First-principles data

Within PET-OMat-S (machine-learned potential), SnZnSe2 (space group R-3m) is found to have a compression modulus of 56 GPa.
When NbAs (I41md) is measured, the bulk modulus is 179.6 GPa (tetragonal, powder, 300 K, high-pressure XRD). Within PET-OMAD-S (machine-learned potential), tetragonal niobium arsenide (space group I4$_1$md, No. 109) is found to have a compression modulus of 155 GPa.
Within MACE-MPA-0 (machine-learned potential), NaTi2CSb (space group P4/mmm) is found to have a compression modulus of 85 GPa.
Within PET-OMat-S (machine-learned potential), HfMoVC2 (space group R3m) is found to have a compression modulus of 220 GPa.